Simulation summary

r²SCAN predicts that LiCaGaN2 [#14] has a unit cell dimension a of 5.770 Å, a unit cell dimension b of 6.910 Å, a c lattice constant of 5.875 Å and a β (conventional cell) of 90.04 degrees. When it is measured, a = 5.79, b = 6.969, c = 5.895 Å (on the paper's own axes). r²SCAN gives Y2IrNi3 [R-3m] a unit cell dimension a of 5.044 Å and a c lattice constant of 12.87 Å. r²SCAN gives Cs substituting for Ba (site 1 of 2) in NaBa3Ru2O9 [P-3m1] (1 in 6) a unit cell dimension a of 5.786 Å, a c lattice constant of 7.064 Å, a mean dopant–neighbour distance over the 12 closest atoms of 2.900 Å and a per-atom volume change ΔV/V0 of 0.958 %. r²SCAN gives a S_{O} center (site 1 of 2) in barium peroxide (BaO2) [#64] (1 in 16) a unit cell dimension a of 13.70 Å, a unit cell dimension b of 8.133 Å, a c lattice constant of 7.954 Å, an average distance from the dopant site to its nearest neighbor of 1.690 Å and a per-atom volume change ΔV/V0 of 4.476 %. r²SCAN predicts that a H_{O} center (site 1 of 4) in CaGe2O5 [#55] (1 in 20) has a unit cell dimension a of 7.240 Å, a unit cell dimension b of 8.435 Å, a c lattice constant of 5.751 Å, a mean dopant–neighbour distance over the 2 closest atoms of 1.901 Å and a per-atom volume change ΔV/V0 of 0.572 %. GGA-PBEsol gives Mn3ZnC2 [#194] a unit cell dimension a of 2.851 Å and a c lattice constant of 16.86 Å. r²SCAN gives Ni substituting for Ca in CaCu2O3 [Pmmn] (1 in 8) a unit cell dimension a of 4.074 Å, a unit cell dimension b of 9.907 Å, a c lattice constant of 3.514 Å, a mean dopant–neighbour distance over the 6 closest atoms of 2.124 Å and a per-atom volume change ΔV/V0 of -2.798 %. r²SCAN gives an As_{Se} center in HgGa2S2Se2 [#5] (25% As) a unit cell dimension a of 7.755 Å, a unit cell dimension b of 10.77 Å, a c lattice constant of 5.550 Å, a mean dopant–neighbour distance over the 3 closest atoms of 2.471 Å and a per-atom volume change ΔV/V0 of -0.567 %. HSE gives NiAs-type barium oxide a unit cell dimension a of 3.782 Å, a c lattice constant of 6.595 Å, a ρ_calc of 6.234 g/cm3, an average nearest-neighbor distance of 2.736 Å and a minimum distance between any two atoms of 2.736 Å. Experiment gives BaO (halite, Fm-3m) a density of 6.09 g/cm³ (calculated from molar volume). r²SCAN gives an Ag_{Ir} center in Ti3Ir2Si3 [#63] (1 in 12) a unit cell dimension a of 3.813 Å, a unit cell dimension b of 10.06 Å, a c lattice constant of 12.41 Å, a mean dopant–neighbour distance over the 4 closest atoms of 2.454 Å and a per-atom volume change ΔV/V0 of 0.406 %. r²SCAN gives I substituting for Se in NiAs-type TiSe [P63/mmc] (1 in 18) a unit cell dimension a of 3.452 Å, a c lattice constant of 6.773 Å, a mean dopant–neighbour distance over the 6 closest atoms of 2.839 Å and a per-atom volume change ΔV/V0 of 1.890 %. r²SCAN predicts that a Te_{As} center in B4P2AsSb [#115] (1 in 8) has a unit cell dimension a of 3.379 Å, a c lattice constant of 9.626 Å, a mean dopant–neighbour distance over the 4 closest atoms of 2.227 Å and a per-atom volume change ΔV/V0 of 0.911 %. r²SCAN predicts that Rb2PtBr2I4 [I4/mmm] has a unit cell dimension a of 7.934 Å and a c lattice constant of 10.93 Å. r²SCAN predicts that an Ag_{Cu} center in Cu2In2S3Te [#5] (1 in 8) has a unit cell dimension a of 12.87 Å, a unit cell dimension b of 5.742 Å, a c lattice constant of 5.716 Å, a mean dopant–neighbour distance over the 4 closest atoms of 2.591 Å and a per-atom volume change ΔV/V0 of 1.706 %. r²SCAN predicts that a Sn_{Ti} center in L12 TiPt3 (12.5% Sn) has a unit cell dimension a of 3.934 Å, a mean dopant–neighbour distance over the 12 closest atoms of 2.841 Å and a per-atom volume change ΔV/V0 of 1.038 %. HSE predicts that F substituting for O (site 2 of 4) in MgZrTa2O8 [P2] (1 in 16) has a unit cell dimension a of 4.788 Å, a unit cell dimension b of 5.701 Å, a c lattice constant of 5.142 Å, a mean dopant–neighbour distance over the 3 closest atoms of 2.198 Å and a per-atom volume change ΔV/V0 of 0.804 %.